Computed values

* wurtzite InN (P63mc): TPSS average volume per atom 16.0 A^3/atom; vs experimental value: volume 15.39 Å³/atom (diffraction)
* BiSbSeTe2, sheet: DFT-r2SCAN (remark: doubtful) electron affinity 4.76 eV
* Al₃As₂Sb (P3m1), [11-20], [1-100] shear strain component = +4.5%: GW (G0W0 from LDA) calculated bandgap energy 0.74 eV
* Cs2SeBr6 (Fm-3m), +2.4% uniaxial strain along [111]: PBE+D3 strain energy 1.309 meV per atom, longitudinal stress in uniaxial tension (+) or compression (−) 0.466 GPa
* Ta (Im-3m), under 10 GPa pressure: spline MEAM (force field) average volume per atom 17.5 A^3/atom; vs experimental value: Ta (Im-3m) at ambient pressure: volume 18.06 Å³/atom (diffraction)
* Heusler Co₂MnSi, under 2.5 GPa pressure: DFT-PBE magnetic moment per atom 1.25 μB/atom; vs experimental value: Co2MnSi (L2_1 full Heusler, Fm-3m) at ambient pressure: saturation moment per atom 1.268 μB (4 K, neutron diffraction)
* N₈Si₅Zr (I-4): DFT-PBEsol (remark: doubtful) directional harmonic mean hole mass ⟨1/mh*⟩⁻¹ 1.579 m_0
* AsGa₂Sb (R3m), with the lattice vectors of In₂AsSb: revPBE+D3(BJ) (remark: doubtful) density of states N(E) averaged over approximately EF ± 0.2 eV 0.063 states/eV per atom